Calculated properties

monoclinic ordered Mg0.25Zn0.75O [No. 6] | DSH | theoretical smallest direct gap: 4.495 eV [expt.: Mg0.25Zn0.75O (alloy, wurtzite, P63mc): band gap = 3.8 eV (film, 300 K, optical absorption)]
cubic Pd7Ir [No. 225] | MACE-MPA-0 (machine-learned potential) | bulk modulus: 173 GPa
Pd2CuIn [I4/mmm] | HSE12 | theoretical band gap: 0.00 eV
SrSc2Se4 [Fd-3m] | DFT-PBEsol | volume: 28.1 Å³ per atom
ZrNb5 [Cmmm], at 7.5 GPa | HISS | density of states within about 0.2 eV of the Fermi level: 1.010 states/eV per atom
Mn5Cu [Cmmm] | DFT-PBEsol (remark: doubtful; without LO-TO splitting) | highest zone-center phonon frequency: 298 cm⁻¹
tetragonal ZrTiLiIn [No. 99] | DFT-PBEsol | density: 5.915 g/cm³ | mean distance to the nearest neighbour: 2.796 Å | lattice constant a: 3.311 Å | lattice constant c: 6.678 Å | mean distance from the Li site to its 12 nearest neighbours: 2.945 Å
tetragonal BeCdGe2As4 [No. 82], uniaxial strain ε = -2% along [001] | DFT-PBEsol | energy relative to the unstrained cell: 1.942 meV/atom | uniaxial stress, positive in tension: -1.372 GPa
triclinic ordered HgSe0.5S0.5 [No. 1] | r2SCAN+D3(BJ) | formation energy: -0.27 eV per atom
Na3TaSeS3 [Cm] | HISS | volume: 29.2 Å³ per atom
orthorhombic Mn4PtNi [No. 65] | DFT (LDA) (remark: doubtful: the run may have ended in a false, metastable or unconverged electronic or spin state) | net magnetic moment: 0.23 μB per atom
monoclinic ordered Hf1.75Zr0.25Al [No. 8] | r2SCAN+D3(BJ) | theoretical band gap: 0.00 eV